r²SCAN predicts that La₆PdRh₃ (space group #11) has an atomic volume of 29.2 Å^3/atom. r²SCAN gives LaTe₆Th (space group #38) an atomic volume of 32.9 Å^3/atom. r²SCAN gives GaNiTa₄ (space group #124) an atomic volume of 16.2 Å^3/atom. r²SCAN predicts that CaSb₃ (space group #2) has an atomic volume of 30.5 Å^3/atom. r²SCAN predicts that BiIrO4 (space group P21/c) has an atomic volume of 12.6 Å^3/atom. r²SCAN gives Ta4MoC4 (space group I4/m) an atomic volume of 11.9 Å^3/atom. B3LYP predicts that CuAu-ordered InGaP2 (space group P-4m2) has an atomic volume of 23.9 Å^3/atom. r²SCAN gives Heusler ScPd2In (space group Fm-3m) an atomic volume of 17.4 Å^3/atom. Measurements on Li2Se (Fm-3m) find a volume of 18.05 Å³/atom (diffraction). r²SCAN gives antifluorite Li₂Se an atomic volume of 17.9 Å^3/atom. As measured, AsCuPbS3 (Pmn21) has a volume of 22.49 Å³/atom (diffraction). r²SCAN predicts that seligmannite AsCuPbS₃ has an atomic volume of 23.1 Å^3/atom. r²SCAN gives Bi2O2(C4O4) (space group C2/m) an atomic volume of 14.1 Å^3/atom. r²SCAN gives GeNiTb (space group #62) an atomic volume of 17.7 Å^3/atom. HSE06 gives PbS₄Tm₂ (space group #62) an atomic volume of 23.8 Å^3/atom. r²SCAN predicts that YPdAl4Ge2 (space group R-3m) has an atomic volume of 19.4 Å^3/atom. r²SCAN+rVV10 predicts that Bi₂Pd₂Sr (space group #11) has an atomic volume of 25.2 Å^3/atom. r²SCAN gives EuGeLi₂S₄ (space group #121) an atomic volume of 20.6 Å^3/atom.